LDA predicts that InGa₃O₆ [R3] (remark: doubtful: it includes the strain energy of another functional's geometry) has a ΔE_mix vs. R3̄c In₂O₃ and R3̄c Ga₂O₃ of 16.57 meV per atom. bond-order (force field) predicts that a 2H-GaAs(112̄0) slab (8.0 Å film) has a surface energy of 1.08 J m-2. In experiments on GaAs (zinc-blende, F-43m), the surface energy is 0.86 J/m² ((110) face). PBE0 predicts that MgB₂TiO₆ [R3̄] has a theoretical largest Eg near the Fermi energy of 5.401 eV and a theoretical electronic gap between occupied and empty levels of 5.401 eV. PBEsol gives Li₃Ca [Pm3̄m] a cell volume per atom of 26.6 Å3/atom. PBEsol gives a HfWCN(112̄0) slab [P3m1] (4.5 Å film) an avg. NN distance rNN of 2.073 Å, a geometric slab thickness excluding atomic radii of 3.028 Å and a shortest interatomic distance of 2.007 Å. PBE gives Ni2Pt2GeSi3 [Pm] a volumetric mass density of 9.669 g/cm^3, an avg. NN distance rNN of 2.397 Å, an a-axis lattice constant of 5.466 Å, a b lattice parameter of 3.544 Å, a length of lattice vector c of 5.891 Å and a cell angle beta (conventional cell) of 90.55 °. PBE gives a (001)-oriented film of Cu₂Sb (about 12 Å thick, with Ge for the outermost Sb) a workfunction of 4.44 eV. MS2 gives LuAlGa2O6 [Cm] (remark: doubtful: it includes the strain energy of another functional's geometry) an E_form of -2.44 eV per atom. PBEsol predicts that a LiMg₇(112̄0) slab [P6̄m2] (4.8 Å film) has an avg. NN distance rNN of 3.061 Å, a geometric slab thickness excluding atomic radii of 3.114 Å and a shortest interatomic distance of 2.988 Å. HSE06@PBE predicts that a tetragonal HfO₂(100) slab (5.4 Å film) has a theoretical minimum direct band gap of 4.232 eV. When bulk HfO2 (monoclinic, P21/c) is measured, the smallest direct gap is 5.61 eV (powder, 300 K, diffuse reflectance). PBE0@PBE predicts that the (010) surface of Na2Te [Pnma] (4.8 Å film) has a theoretical minimum direct band gap of 3.118 eV. optB86b-vdW predicts that HfSi₂N₄ [Pm] (remark: doubtful: it includes the strain energy of another functional's geometry) has an E_form of -1.23 eV per atom. LDA gives Bi_Sb in GeSb₂Te₄ [R3̄m] (1 in 8) a DOS near EF (about ±0.4 eV) of 0.420 states/eV per atom. r2SCAN+D3(BJ) predicts that neutral S_Br in demicheleite-(Br) (BiSBr) (24-atom cell) has a M_tot per cell of 0.998 μB and a largest atomic spin magnetic moment of 0.493 μB. PBEsol gives Co_Os in A15 Mo₃Os (1 in 8) a DOS near EF (about ±0.4 eV) of 0.993 states/eV per atom, a spin polarization P close to the Fermi level of -0.70 %, a M_tot per cell of 0.599 μB and a largest atomic spin magnetic moment of 0.471 μB. LDA gives the (0001) surface of Fe3Ge [P63/mmc] (6.1 Å film) a surface energy of 2.06 J m-2.